Simulation summary

At the optB86b-vdW level, the neutral sulfur vacancy (site 8 of 8) in monoclinic Sn$_{3}$HfS$_{8}$ (Cm) (periodic cell with 24 atoms) (remark: doubtful) shows a net spin magnetic moment per cell of 0.220 μB and a largest local spin magnetic moment μ$_{spin}$ of 0.042 μB. According to PBE, an arsenic-for-selenium substitution in trigonal Mg$_{6}$S$_{5}$Se (P3m1) (sublattice concentration 1/4) (remark: doubtful: it includes the strain energy of another functional's geometry) has an energy of substitution of 2.82 eV. At the r2SCAN level, the (010) surface of HfZrTiN3 (Imm2) (8.9 Å film) shows an E$_{vac}$ − E$_{F}$ of 2.15 eV. At the PBEsol level, a slab model of the (110) surface of AlSb (with a thickness of about 9 Å) shows an ionization potential of 4.87 eV. According to PBEsol, the (010) surface of orthorhombic InScYN$_{3}$ (Imm2) (film thickness 7.0 Å) has a calculated bandgap of 1.16 eV. According to PET-OMat-S+D3(BJ) (machine-learned potential), rhombohedral ScSbSe$_{2}$Te (R3m) has a Hill shear modulus of 28.92 GPa, a VRH-averaged elastic modulus E of 71.55 GPa, a C$_{11}$ of 84.22 GPa, a C$_{12}$ of 23.64 GPa, a C$_{13}$ of 28.82 GPa and a C$_{33}$ of 77.41 GPa. According to PBEsol, TiO (P-62m) has a DOS within ~0.4 eV of E$_{F}$ of 0.206 states/eV per atom. According to revPBE, the (11-20) surface of rhombohedral ordered LiTa$_{0.5}$Nb$_{0.5}$O$_{3}$ (R-3) (film thickness 10.4 Å) (remark: doubtful: the cells may differ in a second way, such as a distortion that only some of them made, so their differences needn't come from the stated change) has an ionization potential of 6.52 eV. At the MACE-MPA-0 (machine-learned potential) level, hexagonal Co$_{3}$Mn$_{3}$As$_{2}$P (P-6) shows a mean atomic volume of 12.6 Å^3/atom. At the PBE level, the (11-20) surface of rhombohedral CdPbSeTe (R3m) (film thickness 4.4 Å) shows a conduction band minimum below the vacuum level of 3.22 eV. According to PBE, a phosphorus-for-sulfur substitution (4-fold site) in orthorhombic TaAgS$_{3}$ (Cmcm) (8.33% P-doped) has a DOS within ~0.4 eV of E$_{F}$ of 0.182 states/eV per atom. According to PBEsol, a (10-10) film of Ti2Ga (about 8 Å thick, with Sn for the outermost Ga) has a DOS within ~0.2 eV of E$_{F}$ of 1.357 states/eV per atom, an electron spin polarization in an energy window around E$_{F}$ of -4.66 % and a largest local spin magnetic moment μ$_{spin}$ of 0.078 μB. At the MEAM (force field) level, Fe4CoNi2 (R-3m) shows a mean atomic volume of 11.6 Å^3/atom. At the PBEsol level, the neutral scandium vacancy in trigonal ordered Sc$_{0.5}$In$_{0.5}$N (P3m1) (-2% biaxial strain in the (0001) plane, 36-atom supercell) (remark: doubtful) shows a net spin magnetic moment per cell of 1 μB. According to r2SCAN, the neutral carbon vacancy (site 2 of 3) in rhombohedral Ti$_{8}$C$_{5}$ (R-3m) (periodic cell with 26 atoms) has an average nearest-neighbor outward relaxation at the defect site of 0.057 Å and a largest host-atom relaxation distance of 0.058 Å. Experimentally, Al2GaN3 (alloy, P63mc) has a band gap of 4.87 eV (film, optical transmittance and reflectance). At the HSE06 level, a scandium-for-aluminum substitution (site 2 of 4) in monoclinic Al$_{2}$GaN$_{3}$ (Cm) (sublattice concentration 1/12) shows a calculated largest gap near E$_{F}$ of 4.554 eV and a calculated ε(lowest unoccupied) − ε(highest occupied) of 4.554 eV. At the HSE06@PBE level, neutral mercury on the lead site in rhombohedral HgPbS$_{2}$ (R3m) (periodic cell with 28 atoms) shows a calculated largest gap near E$_{F}$ of 1.572 eV and a calculated ε(lowest unoccupied) − ε(highest occupied) of 1.572 eV. At the mBJ level, F substituting for O (site 3 of 4) in CsHSO4 (P21/c) (1 in 16) shows a net spin magnetic moment per cell of 1 μB and a largest local spin magnetic moment μ$_{spin}$ of 0.335 μB. At the BLYP+D3(BJ) level, Ga substituting for Ge (6-fold site) in MgGeO3 (Cm) (25% Ga) (remark: doubtful) shows a largest local spin magnetic moment μ$_{spin}$ of 0.450 μB. At the PBEsol level, orthorhombic Zr$_{3}$HfCN$_{3}$ (Amm2) shows an a-axis lattice constant of 3.229 Å, a cell parameter along the b axis of 6.463 Å and a c of 9.150 Å. At the PBE level, GeSc2Se4 (I-4m2) shows a CBM effective mass of 0.47 m_e. As measured, InAu2Lu (Fm-3m) has a volume of 19.84 Å³/atom (diffraction). According to CHGNet 0.3.0 (machine-learned potential), L21 InAu$_{2}$Lu has a mean atomic volume of 20.7 Å^3/atom. In the lab, WS2 (R3m) shows an optical gap of 2.12 eV (nanostructure, 1 layer, 12 K, reflection contrast). At the r2SCAN+D3(BJ) level, a 2D form of 3R-WS$_{2}$ (3 layers thick) shows a calculated bandgap of 1.31 eV. In experiments on BN (cubic, F-43m), the electron affinity is -0.3 eV. At the PBE level, the (11-20) surface of w-BN (film thickness 11.5 Å) shows a conduction band minimum below the vacuum level of 2.70 eV.